Calculated properties

Formula  Space group  System  Functional  Remark  Result  expt.
tetragonal YC₂  -  -  DFT-PBEsol  -  lowest optical-branch frequency at the BZ center (negative for an imaginary mode) 339.5 cm^-1  -
MgAl2CGe  P3m1  -1.2% uniaxial strain along [0001]  SCAN  -  calculated bandgap energy 0.0 eV  -
Li₂HgPb  P6₃/mmc  -  DFT (r2SCAN)  doubtful  density of electronic states g(E) within roughly 0.2 eV on either side of the Fermi level 0.089 states/eV per atom  -
anatase TiO₂  I4₁/amd  started as anatase  DFT (r2SCAN)  -  calculated bandgap energy 2.5 eV  band gap = 3.2 eV (anatase)
Sr₂BiTaO₆  Pmm2  at 6 GPa  DFT (r2SCAN)  -  calculated bandgap energy 1.9 eV  -
SrPbV₂O₆  Amm2  -  PBE+U  -  magnetic moment per atom 0.0 μB/atom  -
SbTaBi₂I₂  P6̄m2  -  r²SCAN+rVV10  -  density of electronic states g(E) within roughly 0.2 eV on either side of the Fermi level 0.630 states/eV per atom  -
Ba2SmCu3O7  Pmmm  -2% biaxial strain in the (001) plane  DFT-PBEsol  -  maximum first-shell bond length around samarium 2.396 Å; strain along the (001) plane normal 1.824 %  -
zinc blende CdTe  F4̄3m  +1.2% uniaxial strain along [001]  PET-OMat-S+D3(BJ) (machine-learned potential)  -  V/N 35 Å^3/atom  unstrained CdTe (F-43m): volume = 34.01 Å³/atom (diffraction)
In₃AlN₄  Cmmm  -  r²SCANh  -  calculated bandgap energy 1.4 eV  -
Na₂Ag₃Cl₅  C2/m  -3% biaxial strain in the (100) plane  DFT-PBEsol  -  V/N 20 Å^3/atom  -
TiIr₂NbO₈  Cmmm  at 8 GPa  PET-OMAD-S (machine-learned potential)  -  V/N 11 Å^3/atom  -
TeMoO₆  P4/mmm  at 4.5 GPa  rev-vdW-DF2  -  V/N 14 Å^3/atom  -
bcc In  -  -  DFT-PBEsol  -  density ρ 7.422 g/cm3; average nearest-neighbor distance 3.220 Å; lattice parameter a 3.718 Å; average distance from the In site to its 8 nearest neighbors 3.220 Å  In (A6, I4/mmm): density = 7.31 g/cm³ (298 K)
HfRuTi₂O₈  P2  -  DFT-PBE  -  magnetic moment per atom 0.2 μB/atom  -
BeO  F4̄3m  -  GW (G0W0 from PBE)  -  calculated direct gap Eg,dir 10.09 eV  BeO (wurtzite, P63mc): band gap = 10.6 eV
GaAlPAs  P3m1  -0.5% biaxial strain in the (0001) plane  HSE06@PBE  -  calculated bandgap energy 1.8 eV  -
KSrCO3F  P-6m2  +2% biaxial strain in the (0001) plane  DFT-PBE  -  ΔE vs. the undeformed cell 3.546 meV/atom; average in-plane stress (tensile positive) 1.908 GPa  -
MgAl2H8  -  sheet  DFT-PBEsol  -  conduction band minimum below the vacuum level 3.3 eV  -
CdHg₂Se₃  Imm2  -  DFT-PBEsol  -  density ρ 7.222 g/cm3; average nearest-neighbor distance 2.647 Å; lattice parameter a 4.340 Å; b 13.00 Å; cell length c 6.119 Å; average distance from the Se site to its 4 nearest neighbors 2.653 Å  -
Tb₆Cr₁₆GeSi₆  Fm3̄m  -  DFT-PBE  -  lattice parameter a 12.29 Å  -
HgZnGaSb₂  P2/m  at 4 GPa  MACE-MPA-0 (machine-learned potential)  -  V/N 24 Å^3/atom  -
Pb2STe  P3m1  -  PET-OMat-S (machine-learned potential)  without LO-TO splitting  top zone-centre optical mode 184 cm^-1  -
BiSbSeTe₂  -  freestanding sheet, +4% biaxial strain in its plane  DFT (LDA)  doubtful  ionisation energy 5.7 eV  -
CoMn  R3̄m  -  r²SCAN+rVV10  doubtful  density of electronic states g(E) within roughly 0.2 eV on either side of the Fermi level 1.639 states/eV per atom; avg. Fermi velocity vF 3.239 10⁵ m/s  -
L12 Pd₃Au  -  -  DFT (r2SCAN)  without LO-TO splitting  top zone-centre optical mode 199 cm^-1  -
HfZrIr₆B  P4mm  -  SevenNet-0 (machine-learned potential)  without LO-TO splitting  top zone-centre optical mode 427 cm^-1  -
B2Al3As3Sb2  R3m  -  MACE-MPA-0 (machine-learned potential)  without LO-TO splitting  top zone-centre optical mode 495 cm^-1  -
WAlN₂  P3m1  -  LDA (VWN)  -  density of electronic states g(E) within roughly 0.2 eV on either side of the Fermi level 0.680 states/eV per atom; avg. Fermi velocity vF 2.417 10⁵ m/s  -
h-BN  -  +2% uniaxial strain along [1-100]  GFN1-xTB (tight binding)  -  lowest optical-branch frequency at the BZ center (negative for an imaginary mode) 18.25 cm^-1  -
Ru₁₁Pt  Pmm2  +0.75% uniaxial strain along [100]  DFT-PBE  -  density of electronic states g(E) within roughly 0.4 eV on either side of the Fermi level 0.913 states/eV per atom; ΔE vs. the undeformed cell 1.001 meV/atom; uniaxial stress σ (positive in tension) 3.260 GPa  -
ZnTe  P63mc  -  HSE06@PBE  -  calculated bandgap energy 2.2 eV  ZnTe (cubic, F-43m): band gap = 2.25 eV (300 K)